First-principles data

tetragonal HfZrC<sub>2</sub> (110) surface [P4/mmm], 4.6 Å film by PBE (remark: doubtful) => density of electronic states g(E) within roughly 0.2 eV on either side of the Fermi level 0.073 states/eV per atom
gamma-nickel (111) surface, 16.0 Å film by CHGNet 0.3.0 (machine-learned potential) => E<sub>surf</sub> 1.72 J m⁻²; vs experimental value: Ni (Fm-3m): mean surface energy 1.9 J/m²
cubic Mo (molybdenum) [Im-3m], Fe<sub>Mo</sub>, 1 in 32 by PBEsol => unit-cell parameter a 3.123 Å, doped-site bond distance d<sub>avg</sub>, averaged over the 8 nearest neighbours 2.701 Å, ΔV/V (per-atom volumes) -0.717 %
Sn2GeSeTe2 [P3m1], (11-20) surface, 6.4 Å film by revTPSS => calculated direct band gap 0.594 eV
rhombohedral Ti<sub>5</sub>C<sub>2</sub>N<sub>3</sub> [R-3m], B<sub>C</sub>, 16.7% B by PBEsol => unit-cell parameter a 3.006 Å, cell length c 36.86 Å, doped-site bond distance d<sub>avg</sub>, averaged over the 6 nearest neighbours 2.158 Å, ΔV/V (per-atom volumes) 0.743 %
trigonal Al<sub>2</sub>AsBi [P3m1] by PBE => E<sub>f</sub> -0.13 eV atom⁻¹
bronze-phase titanium dioxide (001) surface, 18.8 Å film by PBE (remark: doubtful: the k-points may have missed a band edge, or a crossing of bands) => calculated band gap E<sub>g</sub> 2.54 eV; vs experimental value: TiO2 (TiO2 (B), C2/m): band gap 3.0 eV (n-type)
monoclinic ZrTaNb<sub>4</sub>N<sub>6</sub> [Cm] by SCAN (remark: doubtful: it includes the strain energy of another functional's geometry) => E<sub>f</sub> -1.37 eV atom⁻¹
orthorhombic Sb<sub>2</sub>SeSI<sub>2</sub> [Pmc2<sub>1</sub>] by PBE+D3 => E<sub>f</sub> -0.56 eV atom⁻¹
monoclinic PbGeO<sub>3</sub> (lead metagermanate) [C2/m], (001) slab, 20.1 Å film by PBEsol => E<sub>vac</sub> − E<sub>CBM</sub> 4.12 eV
tetragonal Cu<sub>2</sub>CdSiSe<sub>4</sub> [I-4], Vac<sub>Cu</sub><sup>×</sup> (site 2 of 2), 32-atom cell, from the pure elements by PBE => defect formation energy 0.33 eV
MnRhAs [P-62m] by SCAN => density of electronic states g(E) within roughly 0.4 eV on either side of the Fermi level 0.507 states/eV per atom, spin polarization near the Fermi level -22.50 %, largest local magnetic moment (spin contribution) 3.734 μ_B; vs experimental value: ordered moment 3.55 μB (hexagonal Fe2P-type, for Mn, 6 K, neutron diffraction)
orthorhombic Mo<sub>3</sub>WS<sub>8</sub> [Imm2], W<sub>Mo</sub><sup>×</sup> (site 1 of 2), 24-atom cell by r²SCAN+D3(BJ) => mean outward relaxation of the nearest neighbours around the defect -0.002 Å, maximum displacement of a host atom from its unrelaxed position 0.007 Å
SnGe [R-3m], (0001) surface, 14.1 Å film, hydrogen-capped by PBE+D3 (remark: doubtful) => density of electronic states g(E) within roughly 0.2 eV on either side of the Fermi level 0.023 states/eV per atom
Hf4Al2CN [P-3m1], neutral N vacancy, 32-atom cell, from the pure elements by LDA (remark: doubtful: it includes the strain energy of another functional's geometry) => defect formation energy 5.86 eV
InGaCuO4 [R3m], neutral In vacancy, 28-atom cell by HSEsol => cell spin magnetic moment 1 μ_B, largest local magnetic moment (spin contribution) 0.710 μ_B
PdPt3SiGe3 [I4mm] by PW91 => density of electronic states g(E) within roughly 0.4 eV on either side of the Fermi level 0.209 states/eV per atom
TaNbN2 [Imm2], (100) surface, 5.9 Å film by PET-MAD-S 1.6 (machine-learned potential) => E<sub>surf</sub> 3.33 J m⁻²
monoclinic CuNi<sub>3</sub>I<sub>8</sub> [C2/m], two-dimensional crystal, 1 layer by LDA => vacuum work function 5.35 eV
monoclinic SiGeO<sub>4</sub> [P2<sub>1</sub>/c] by MACE-MPA-0+D3(BJ) (machine-learned potential) => atomic volume 8.1 Å³ per atom
tetragonal Sn<sub>3</sub>O<sub>4</sub> (tritin tetroxide) [P4<sub>2</sub>/mbc] by PBEsol => atomic volume 16.6 Å³ per atom
diamond cubic Si [Fd-3m] by PBE => calculated band gap E<sub>g</sub> 0.59 eV; vs experimental value: band gap 1.12 eV (cubic, 298 K)
famatinite-type Cu<sub>3</sub>AsSe<sub>4</sub>, W<sub>As</sub>, 1 in 4 by PBE => unit-cell parameter a 5.650 Å, cell length c 11.15 Å, doped-site bond distance d<sub>avg</sub>, averaged over the 4 nearest neighbours 2.387 Å, ΔV/V (per-atom volumes) 0.009 %
cubic NaBiSe<sub>2</sub> (001) surface [Fd-3m], 9.1 Å film by HSE06@PBE => calculated direct band gap 2.162 eV